Simulation summary

We ran DFT (r2SCAN) on RhSr₂LiH₄ (I4/mmm) and found that its magnetic moment per atom is 0.0 Bohr magnetons per atom.
We ran DFT (r2SCAN) on HfGeO₄ (I4₁/a) and found that its high-frequency relative permittivity is 4.34, its lowest zone-center optical phonon frequency is 144 cm^-1 and its frequency of the highest optical mode at the Γ point (LO–TO splitting included) is 830 cm^-1.
When AuLiNa₂O₂ (Fmmm) is calculated with DFT (r2SCAN), the calculated density is 4.90 g/cm³, the ΔE vs. competing phases is 37 meV atom⁻¹ and the cohesive energy is 3.43 eV atom⁻¹.
We ran DFT (r2SCAN) on M-TaYbO₄ (remark: the magnetic order is undecided) and found that its largest site-resolved magnetic moment is 0.94 μB, its spontaneous magnetization is 0.16 T and its FM stabilisation energy against the most favourable competing order is 0.0 meV per magnetic atom. As measured, TaYbO4 (M' monoclinic, P2/c) has a saturation moment per atom of 0.249 μB (powder, isothermal magnetization up to 14 T).
We ran hybrid DFT (HSE06) on ThBaO₃ (I4/mcm) and found that its calculated VBM–CBM gap is 5.1 eV.
We ran r2SCAN0 on YKFr₂Cl₆ (Fm3̄m) and found that its magnetic moment per atom is 0.0 Bohr magnetons per atom.
When AlCaNaF₆ (P6̄c2) is calculated with DFT (r2SCAN), the calculated density is 2.94 g/cm³ and the cohesive energy is 5.12 eV atom⁻¹.
We ran DFT (r2SCAN) on Ti₄LuC₅ (R3̄m) and found that its calculated density is 6.51 g/cm³, its ΔE vs. competing phases is 95 meV atom⁻¹, its cohesive energy is 6.90 eV atom⁻¹ and its DOS at the Fermi level is 0.26 per eV per atom.
We ran r2SCAN+rVV10 on Al₃SbSe₄ (P2₁/m) and found that its magnetic moment per atom is 0.0 Bohr magnetons per atom.
When InPd₂U₂ (P4/mbm) is calculated with DFT (r2SCAN), the cell volume per atom is 23 A^3/atom.
We ran r2SCANh on rhombohedral perovskite GaLaO₃ and found that its cell volume per atom is 12 A^3/atom. As measured, GaLaO3 (R-3c) has a volume of 11.91 Å³/atom (diffraction).
We ran hybrid DFT (HSE06) on TiHgO₃ (R3̄c) and found that its E_form is -1.9 eV atom⁻¹.
We ran DFT (r2SCAN) on LiZrSn (P63/mmc) (no spin) and found that its cell volume per atom is 20 A^3/atom.
When alpha-LiAlO2 (R-3m) is calculated with DFT (r2SCAN), the calculated density is 3.42 g/cm³ and the cohesive energy is 5.68 eV atom⁻¹. In the lab, it shows a density of 3.41 g/cm³ (α).
We ran DFT (r2SCAN) on RuSr₃O₆ (P2₁/c) (remark: the magnetic order is undecided) and found that its largest site-resolved magnetic moment is 1.09 μB, its spontaneous magnetization is 0.16 T, its spin polarization ratio at the Fermi energy (absolute value) is 100 % and its FM stabilisation energy against the most favourable competing order is 0.0 meV per magnetic atom.
We ran DD-r2SCANH with spin-orbit coupling on M'-TaLuO₄ and found that its energy by which the lowest direct gap exceeds the band gap with the DD-r2SCANH functional is 0.32 eV.
We ran hybrid DFT (HSE06) on Li2SrO2 (P-3m1) and found that its calculated VBM–CBM gap is 5.8 eV.
We ran DFT (r2SCAN) on Pt₂PdRh (P4/mmm) and found that its calculated density is 16.75 g/cm³, its ΔE vs. competing phases is 34 meV atom⁻¹, its cohesive energy is 5.23 eV atom⁻¹ and its DOS at the Fermi level is 1.35 per eV per atom.
When orthorhombic PbCl₂ is calculated with DFT-PBE, the calculated density is 5.45 g/cm³, the ΔE vs. competing phases is 6 meV atom⁻¹ and the cohesive energy is 3.13 eV atom⁻¹. Experiment gives it a density of 5.85 g/cm³ (293 K) and a cohesive energy of 191.2 kcal/mol.
We ran DFT (r2SCAN) on TaNiB (Cmcm) and found that its incompressibility is 273 GPa, its shear modulus of elasticity is 165 GPa and its elastic modulus is 411 GPa.
When ZnMg₂N₂ (C2/m) is calculated with hybrid DFT (HSE06), the calculated minimum direct band gap is 1.71 eV and the calculated density is 3.95 g/cm³.
We ran DFT-PBE on Zn₄Au₂PtPd (P4/mmm) and found that its cell volume per atom is 15 A^3/atom.
We ran r2SCAN+rVV10 on LiBi₂O₆I (R3) and found that its magnetic moment per atom is 0.0 Bohr magnetons per atom.
We ran DFT-PBE on InNaTe₂ (I4/mcm) and found that its cell volume per atom is 32 A^3/atom. Experiment gives it a volume of 31.53 Å³/atom (diffraction).
We ran r2SCAN+U on Ti₃Rb₄F₁₃ (I4̄m2) and found that its E_form is -3.4 eV atom⁻¹.
When RhY₃Te₄ (Cc) is calculated with r2SCAN+rVV10, the magnetic moment per atom is 0.0 Bohr magnetons per atom.
When C4Cl4 (P-1) is calculated with r2SCAN+rVV10, the cell volume per atom is 20 A^3/atom.
We ran r2SCAN+U on NiHAsO4·H2O (Cmc21) and found that its cell volume per atom is 11 A^3/atom.
When YLiSi (P6̄2m) is calculated with DFT (r2SCAN), the calculated density is 3.40 g/cm³, the ΔE vs. competing phases is -68 meV atom⁻¹, the cohesive energy is 4.12 eV atom⁻¹ and the DOS at the Fermi level is 0.06 per eV per atom.
We ran DFT (r2SCAN) on YLuH₃ (Fd3̄m) and found that its magnetic moment per atom is 0.0 Bohr magnetons per atom.
When TaPaN₃ (Cmcm) (wavelength: 633, thickness: 10) is calculated with r2SCAN, from the optical spectrum, the ωp,intra is 2.54 eV.
When TcO(SO₄)·H₂O (Cc) is calculated with DFT (r2SCAN), the E_form is -1.3 eV atom⁻¹.